{"formula": "CuInP2Se6", "sg": "P-31c", "xc": "r2SCAN + spin-orbit coupling", "r2SCAN gap with SOC [eV]": 0.53}
{"formula": "barium divanadate", "sg": "P-1", "xc": "r2SCAN + spin-orbit coupling", "r2SCAN gap with SOC [eV]": 3.92, "observed": "band gap = 3.09 eV (powder, UV-visible absorption edge)"}
{"formula": "ordered K₀.₅Li₀.₅BiF₄", "sg": "P-1", "xc": "r2SCAN + spin-orbit coupling", "r2SCAN gap with SOC [eV]": 4.01}
{"formula": "LiSr₂MnH₆", "sg": "Fm-3m", "xc": "r2SCAN + spin-orbit coupling", "r2SCAN gap with SOC [eV]": 1.57}